[DFT-HSE06] LaCe3Se4 [Cmmm]: calculated bandgap = 0.00 eV
[DFT-HSE06] C21H15FO2 [#4]: calculated bandgap = 3.88 eV
[DFT-r2SCAN] Ag5AuSe4 (silver gold selenide) [#12]: calculated bandgap = 0.00 eV
[DFT-r2SCAN] BaSr2 [Immm]: calculated bandgap = 0.00 eV
[DFT-HSE06] GaO4P [#148]: calculated bandgap = 6.77 eV [measured: GaO4P (P3121): band gap 7.1 eV]
[DFT-HSE06] Rb2Li2TiSe4 [P42/mcm]: calculated bandgap = 2.70 eV
[DFT-HSE06] α-Cu2O7V2: calculated bandgap = 3.45 eV [measured: band gap 2.13 eV (powder, diffuse reflectance)]
[DFT-r2SCAN] Ca5Au10Cd2 [Cmce]: calculated bandgap = 0.00 eV
[DFT-HSE06] Y5BiTe4 (yttrium bismuth telluride) [#139]: calculated bandgap = 0.00 eV
[DFT-HSE06] Br2Cs2I4Nb [#139]: calculated bandgap = 1.44 eV
[DFT-r2SCAN] PPrS [#62] (remark: 4f levels left out): calculated bandgap = 0.45 eV
[DFT-HSE06] Ba3Dy2O5Cl2 [I4/mmm] (remark: 4f levels left out): calculated bandgap = 5.09 eV
[r2SCAN+U] Li3CuFe3O8 (lithium copper iron oxide) [#166]: calculated bandgap = 0.00 eV
[DFT-r2SCAN] Ta4Mo intermetallic [#87]: calculated bandgap = 0.00 eV
[DFT-HSE06] ZnP4 [P21/c]: calculated bandgap = 0.69 eV
[DFT-HSE06] Fe2O18Se6Sr3 [#167]: calculated bandgap = 3.50 eV